[PBE] PtCo₂NiSi₄ (Pm) (remark: doubtful: it includes the strain energy of another functional's geometry): formation energy = -0.5 eV per atom
[PET-OMAD-S (machine-learned potential)] Al₂Pd₃ (Fmmm): formation energy = -0.8 eV per atom
[SevenNet-l3i5 (machine-learned potential)] awaruite (Ni₃Fe), +2% (001) biaxial strain: volume = 11 Å³/atom; vs lab value: unstrained Ni3Fe (Pm-3m): volume = 11.14 Å³/atom (diffraction)
[rigid-ion Morse (force field)] Al₂O₃ (R3m): volume = 9 Å³/atom; vs lab value: Al2O3 (R-3c): volume = 8.50 Å³/atom (diffraction)